DFT results

| Formula | Space group | Case | Method | Remark | Result | observed |
|---|---|---|---|---|---|---|
| Ta2WVC4 | Amm2 | - | PET-OMat-S (machine-learned potential) | - | bulk modulus 294 GPa | - |
| LaNiGe2Sn | I4mm | - | PET-OMat-S (machine-learned potential) | - | elastic constant C44 22.76 GPa; Poisson's ratio (Hill average) 0.348; longitudinal speed of sound in a polycrystal 3.955 km/s; transverse speed of sound in a polycrystal 1.909 km/s; elastic Debye temperature 231.8 K | - |
| Fe5Ni | P4/mmm | +3% uniaxial strain along [001], other dimensions held | HISS | not the ground state; doubtful: the cells may be in different spin or electronic states, so their differences needn't come from the stated change | net moment 2.7 μB per atom | - |
| Li5In4 | P-3m1 | - | SCAN+rVV10 | doubtful: it includes the strain energy of another functional's geometry | energy of formation -0.5 eV per atom | - |
| SnSi5 | I-4m2 | - | PBEsol | - | shear modulus (Hill average) 50.49 GPa; Young's modulus (Hill average) 125.5 GPa; elastic constant C11 155.7 GPa; elastic constant C12 33.40 GPa; elastic constant C13 55.38 GPa | - |
| Ti6GaC | R-3 | - | HSE06 | doubtful: it includes the strain energy of another functional's geometry | energy of formation -0.4 eV per atom | - |
| infinite-layer CaCuO2 | - | +1% biaxial strain in the (100) plane | r²SCAN | - | lattice constant c 3.196 Å; density 4.776 g/cm³; mean distance to the nearest neighbour 2.058 Å; shortest distance from Cu to its first shell of neighbours 1.906 Å; longest distance from Cu to its first shell of neighbours 1.936 Å; strain normal to the (100) plane -0.576 % | unstrained CaCuO2 (P4/mmm): a = 3.853, c = 3.177 Å (powder) |
| CoAl2 | P-62m | - | AM05 | doubtful: it includes the strain energy of another functional's geometry | energy of formation -0.4 eV per atom | - |
| half-Heusler ZrRuTe | - | - | PBEsol | - | lowest optical phonon at the zone centre (negative if imaginary) 183.7 cm⁻¹ | - |
| CdSnAsSb | Cc | - | PBEsol | - | lowest optical phonon at the zone centre (negative if imaginary) 34.60 cm⁻¹ | - |
| Zr2AgCd | P4/mmm | - | SOGGA | - | calculated band gap 0.0 eV | - |
| HfV2N | P4/nmm | on the lattice of TiV2N | HSE06 | - | calculated band gap 0.0 eV | - |